Computed values

## Cu2ScGaO4 (No. 166), 1 + 1 superlattice
DFT-r2SCAN results
volume: 12 Å³/atom

## B2 HfOs
DFT-PBEsol results
lattice constant a: 3.225 Å
density: 18.26 g/cm³
mean distance to the nearest neighbour: 2.793 Å
experimental value: a = 3.239 Å (diffraction)